Computed values

Calculations on tetragonal Ca4S3Se (P4/mmm) (at 1 GPa) with WC yield a volume of 22.8 Å³/atom.

Calculations on SnZnS2 (R3m) (at 1 GPa) with r2SCAN+rVV10 yield a volume of 23.7 Å³/atom.

With PET-OMat-S (machine-learned potential), we obtain for tetragonal YRu2P2 (I4/mmm) a volume of 15.7 Å³/atom.

With TM, we obtain for cubic Mg3NSb (Pm-3m) (at 10 GPa) a volume of 14.7 Å³/atom.

With rev-vdW-DF2, we obtain for tetragonal K2TlTaSe4 (I-42m) a volume of 31.7 Å³/atom.

Calculations on monoclinic Au3Sn6BiSb2 (C2/m) with hybrid DFT (HSE06) yield a volume of 26.0 Å³/atom.

Calculations on cubic Tl3NbSe4 (I-43m) with DFT (LDA) yield a volume of 28.3 Å³/atom.

Calculations on tetragonal CaZn2Si2 (I4/mmm) with hybrid DFT (HSE06) yield a volume of 18.3 Å³/atom.

With PBEsol+D3, we obtain for trigonal Zn2SeTe (P3m1) a volume of 24.3 Å³/atom.

Calculations on tetragonal ScPdCuGe2 (I-4m2) with DFT (r2SCAN) yield a volume of 16.4 Å³/atom.

With MACE-MPA-0 (machine-learned potential), we obtain for rhombohedral Ge5SSe3Te (R3m) (at 1.5 GPa) (remark: doubtful: this method may have relaxed the cell to another structure than the given one) a volume of 22.4 Å³/atom.

Calculations on trigonal Ga3Al3P2Bi4 (P3m1) with DFT (PBEsol) yield a volume of 27.6 Å³/atom.

With DFT (r2SCAN), we obtain for rhombohedral Co4P4Se3S (R3) a volume of 14.2 Å³/atom.

Calculations on orthorhombic Cr3ReFe2Al2 (Fmmm) with hybrid DFT (HSE06) yield a volume of 11.8 Å³/atom.

With DFT (r2SCAN), we obtain for trigonal B3P2Bi (P3m1) a volume of 14.4 Å³/atom.

Calculations on monoclinic Al3InGa2As2P4 (C2) with DFT (PBEsol) yield a volume of 21.9 Å³/atom.

Calculations on tetragonal Ag4S3 (I41/amd) with hybrid DFT (HSE06) yield a volume of 24.8 Å³/atom.

Calculations on rhombohedral MgBiO3 (R-3) (+1% biaxial strain in the (10-10) plane) with r2SCAN+D4 yield a volume of 13.5 Å³/atom.

Calculations on Ge (at 3 GPa) with GFN1-xTB (tight binding) yield a volume of 23.5 Å³/atom. In experiments on Ge (Fd-3m) at ambient pressure, the volume is 22.64 Å³/atom (298 K, diffraction).

With DFT (PBEsol), we obtain for orthorhombic MgZnO2 (Pmmn) (+1% biaxial strain in the (100) plane) a volume of 9.7 Å³/atom.

With hybrid DFT (HSE06), we obtain for γ-Si3N4 (Fd-3m) a volume of 8.2 Å³/atom. Experiment gives Si3N4 (P63/m) a volume of 10.39 Å³/atom (150 K, diffraction).

With r2SCAN+rVV10, we obtain for RhAs (Pnma) a volume of 15.4 Å³/atom. In the lab, it shows a volume of 15.09 Å³/atom (diffraction).

With hybrid DFT (HSE06), we obtain for hexagonal Ga2O (P63mc) a volume of 17.6 Å³/atom.

With vdW-DF-cx, we obtain for Sr2SnSe3 (P-3m1) a volume of 29.6 Å³/atom.